When hafnium trisulphide (space group P2_1/m) is calculated with HSE06+D3, the average volume per atom is 20.6 Å³ per atom.
When Hf3SSe4Te (space group P3m1) (+1% [11-20] uniaxial strain, lateral dimensions fixed) is calculated with r2SCAN+D3(BJ), the mean NN distance is 2.662 Å, the shortest Te nearest-neighbour distance is 2.867 Å and the maximum distance from Te to its first-shell neighbors is 2.875 Å.
When Sn2GeSi (space group P-4m2) (-1% biaxial strain in the (001) plane) is calculated with HSE06, the theoretical minimum direct energy gap is 0.684 eV.
We ran r2SCAN on Ti4GaC2P (space group P-6m2) and found that its theoretical bandgap energy is 0.00 eV.
We ran r2SCAN+D3(BJ)-ATM on BaHfS3 (space group R-3c) and found that its average electronic part of the relative permittivity is 7.742 and its n_avg (long-wavelength limit, mean over directions) is 2.783.
We ran HSE06 on hafnium disilicide (space group P6_222) and found that its formation energy per atom is -0.49 eV/atom.
We ran MACE-MPA-0 (machine-learned potential) on TiTaMnNi (space group F-43m) and found that its bulk modulus B is 179 GPa.
We ran r2SCAN on LaAgSb (space group I41md) and found that its theoretical bandgap energy is 0.00 eV.
When Nb2VMn3 (space group P4/mmm) ((110) plane strained biaxially by +1%) is calculated with r2SCAN, the ε⊥ (normal to the (110) plane) is -0.880 %.
When CuZnGe (space group F-43m) (on the lattice of AuZnGe) is calculated with PBEsol, the DOS within ~0.2 eV of EF is 0.360 states/eV per atom, the average Fermi velocity is 10.17 10⁵ m/s, the orientationally averaged unscreened plasma frequency is 7.393 eV and the ρ0λ averaged over transport directions is 9.537 10⁻¹⁶ Ω m².
When HfTiMoNi (space group F-43m) is calculated with HSE06, the second-order elastic constant C44 is 68.59 GPa, the Poisson's ratio (Voigt–Reuss–Hill average) is 0.298, the polycrystalline longitudinal sound velocity is 5.226 km/s, the polycrystalline shear wave velocity is 2.803 km/s and the elastic Debye temperature θD is 372.7 K.
We ran vdW-DF3-opt2 on SnGeSi4 (space group P3m1) and found that its DOS within ~0.4 eV of EF is 0.091 states/eV per atom.
We ran r2SCAN-L on Cu2ZnPbSe4 (space group I-4) (at a pressure of 4 GPa) and found that its theoretical bandgap energy is 0.00 eV.
In experiments on WO3 (P21/c), the volume is 13.22 Å³/atom (diffraction). We ran HSE06 on WO3 (space group Pnma) (remark: doubtful) and found that its average volume per atom is 13.5 Å³ per atom.
We ran GW (G₀W₀@r2SCAN) on Sr3Ga3Ge2SbO14 (space group P321) ((0001) plane strained biaxially by +3%) and found that its theoretical minimum direct energy gap is 5.473 eV.
When AuIn4AlSe8 (space group P-42m) is calculated with r2SCAN, the density is 5.536 g/cm3, the mean NN distance is 2.518 Å, the a-axis lattice constant is 5.840 Å, the cell length c is 11.56 Å and the ⟨d⟩ from the Au site to its 4 NNs is 2.617 Å.
We ran r2SCAN on Ba4P2O (space group Cmce) ((001) plane strained biaxially by +1%) and found that its strain energy is 1.163 meV atom⁻¹ and its direction-averaged in-plane stress σip (positive for tension) is 0.582 GPa.
When MAX-phase Ta2GaC ((0001) plane strained biaxially by +2.4%) is calculated with PBEsol, the DOS within ~0.2 eV of EF is 0.413 states/eV per atom, the strain energy is 15.28 meV atom⁻¹ and the direction-averaged in-plane stress σip (positive for tension) is 7.017 GPa.
We ran r2SCAN on CdLa2VO6 (space group R-3) (on the lattice of MgLa2VO6) and found that its max. atomic spin moment ms is 0.800 Bohr magnetons.
When Hf2Mo2CN2 (space group Imm2) is calculated with PET-OMat-S (machine-learned potential), the average volume per atom is 12.3 Å³ per atom.
When K2MgC2O6 (space group R-3m) is calculated with TPSS, the theoretical bandgap energy is 4.44 eV.
We ran rMS-RPBEl on NaSr2AsO (space group P4/mmm) and found that its formation energy per atom is -1.52 eV/atom.
When ZrTiSnSe6 (space group P3m1) (+1% [0001] uniaxial strain) is calculated with r2SCAN+D3(BJ), the theoretical minimum direct energy gap is 0.438 eV.
When Cs2NaInH6 (space group Fm-3m) (at a pressure of 1.5 GPa) is calculated with TPSSh, the theoretical minimum direct energy gap is 2.844 eV.
We ran r2SCAN+D4+SOC on Ga2AlP3 (space group C222_1) (remark: doubtful: it includes the strain energy of another functional's geometry) and found that its formation energy per atom is -0.59 eV/atom.
When IrAu2 (space group I4/mmm) is calculated with MS2, the average volume per atom is 16.0 Å³ per atom.
In experiments on unstrained Mg3BN3 (P63/mmc), the volume is 12.46 Å³/atom (diffraction). We ran LDA on magnesium boronitride (space group P4/mmm) ((001) plane strained biaxially by +1%) and found that its average volume per atom is 10.5 Å³ per atom.
We ran MACE-MPA-0 (machine-learned potential) on NaLiTeO4 (space group I-4) (remark: doubtful: it relaxed to a cell whose proportions differ from the given one's by over 8%) and found that its bulk modulus B is 31 GPa.
We ran r2SCAN on TiVNi (space group I4mm) (using the TiNbNi cell parameters) and found that its mean NN distance is 2.585 Å and its ⟨d⟩ from the V site to its 14 NNs is 2.869 Å.
When MgCuGa (space group P-62m) is calculated with r2SCAN, the formation energy per atom is -0.15 eV/atom.
As measured, unstrained AlN (P63mc) has a density of 3.23 g/cm³ (typical polycrystalline ceramic). When rock-salt aluminium nitride ((001) plane strained biaxially by +2.4%) is calculated with r2SCAN, the density is 4.024 g/cm3, the mean NN distance is 1.983 Å, the shortest Al nearest-neighbour distance is 1.983 Å, the maximum distance from Al to its first-shell neighbors is 2.065 Å and the ε⊥ (normal to the (001) plane) is -1.689 %.
We ran HSE06 on KRbO (space group P4/nmm) and found that its theoretical minimum direct energy gap is 2.643 eV.